DFT results

rhombohedral CrGeTe₃ (R-3)
functional: LDA
largest local magnetic moment (spin contribution): 3.510 Bohr magnetons
expt.: ordered moment 3 μB (layered van der Waals crystal, ferromagnetic, single crystal, for Cr, 10 K, magnetization)

PuCl3 (P63/m), +4.5% biaxial strain in the (0001) plane
functional: r²SCAN
largest local magnetic moment (spin contribution): 4.795 Bohr magnetons
strain energy per atom: 13.39 meV atom⁻¹
⟨σ∥⟩ (tension positive): 1.677 GPa